stannite copper zinc germanium sulfide by DD-r2SCANH with spin-orbit coupling => computed band-gap energy 1.60 eV [experimental value: band gap 2.25 eV (stannite, 300 K, direct)]
orthorhombic FeNiAl$_5$ in Cmcm by r2SCAN => lowest principal value of ρ$_e$-ph at 300 K from the r2SCAN functional 22.94 μΩ·cm, r2SCAN electrical resistivity anisotropy ratio (max/min) 2.66, phonon-limited resistivity at 77 K from the Ziman formula (r2SCAN) 2.75 μΩ·cm, phonon-limited (1/ρ)(dρ/dT) at T = 300 K from r2SCAN 0.403 % per K, Drude relaxation time at 300 K (r2SCAN) 31.4 fs, r2SCAN plasma frequency 2.26 eV
orthorhombic ordered MgSe$_{0.8}$S$_{0.2}$ in Immm by r2SCAN => ρ$_{calc}$ 3.92 g/cc, signed distance to the hull of all other phases (positive above) 17 meV atom⁻¹, cohesive energy (E$_{coh}$) 3.66 eV/atom
trigonal LiMgAlF$_6$ in P321 by r2SCAN+rVV10 => volume per atom 9.8 Å3/atom
ilmenite-type lithium niobate in R-3 by HSE06 => computed direct gap E$_g$^dir 5.50 eV, computed band gap with SOC 5.50 eV [experimental value: LiNbO3 (R3c): smallest direct gap 4.3 eV (single crystal, 298 K, direct transition), optical gap 3.78 eV]
BaCd4Ge2 in Cmmm by PBEsol => logarithmically averaged phonon energy ħω_log 10.2 meV, London penetration depth λ$_L$ in the clean limit 48 nm, coherence length ξ of the defect-free superconductor 4493 nm, product λ⟨ω²⟩ of EPC constant and mean square phonon frequency 63 meV²
tetragonal Bi$_2$OS$_2$ in P4/nmm by r2SCAN+rVV10 with the gap of HSE06, with independent particles => thin-film extinction coefficient (k) at λ = 248 nm 2.12, film RI at 248 nm 2.94
tetragonal AcPtGe$_3$ in I4mm by the Boltzmann equation for a metal (r2SCAN, scaled by Ziman's formula, with PBEsol's spin-orbit correction) => phonon-limited resistivity at 77 K from the Ziman formula (r2SCAN, including any spin-orbit correction) 3.36 μΩ·cm
orthorhombic Cs$_2$WSe$_4$ in Pnma by r2SCAN+rVV10 => ρ$_{calc}$ 5.03 g/cc, signed distance to the hull of all other phases (positive above) -96 meV atom⁻¹, cohesive energy (E$_{coh}$) 4.01 eV/atom
tetragonal GdPt$_2$O$_4$ in I4$_1$/a, (110) face by r2SCAN => surface energy per unit area 1.68 J/m^2
monoclinic In$_3$Se$_2$S$_2$ in C2/m by r2SCAN => rms electron velocity at the Fermi level 7.93 10⁵ m/s, a-axis plasma energy ħω_p 1.74 eV, b-axis plasma frequency 4.04 eV, Drude plasma frequency for E ∥ c 4.00 eV
Cs4V2O7 in C2/m by r2SCAN+rVV10 => magnetization M 0.00 μB/atom
orthorhombic WAlSi in Fdd2, spin-orbit: if heavy by the Boltzmann equation for a metal (r2SCAN, scaled by Ziman's formula, with PBEsol's spin-orbit correction) => phonon-limited resistivity at 77 K from the Ziman formula (r2SCAN, including any spin-orbit correction) 4.43 μΩ·cm
pyrite iridium oxide by a learned potential, harmonic, on a structure that the potential relaxed and DFT didn't => lowest Γ-point optical phonon frequency from a machine-learned potential (negative if imaginary) 193 cm-1, MLIP highest zone-center phonon frequency without the non-analytical correction 707 cm-1, lowest phonon frequency at cell-doubling wavevectors from a machine-learning potential (negative if imaginary) 127 cm-1, MLIP minimum phonon frequency ω$_{min}$ (negative if imaginary, otherwise 0) 0 cm-1, maximum phonon frequency (machine-learning potential) 714 cm-1, average vibrational frequency calculated with a machine-learned force field 444 cm-1 [experimental value: IrO2 (rutile, P42/mnm): highest zone-centre phonon 752 cm⁻¹ (Raman scattering)]
CuAu-ordered GaAs$_{0.5}$P$_{0.5}$ in P-4m2 by HSE06 => computed band-gap energy 1.90 eV [experimental value: GaAs0.5P0.5 (alloy, F-43m): band gap 2.05 eV]
delta-hafnium nitride by isotropic Eliashberg theory in PBEsol => superconducting T$_c$ within the isotropic approximation to Eliashberg theory 7.2 K [experimental value: superconducting temperature 8.8 K (B1 (NaCl type), about 0% nonmetal vacancies)]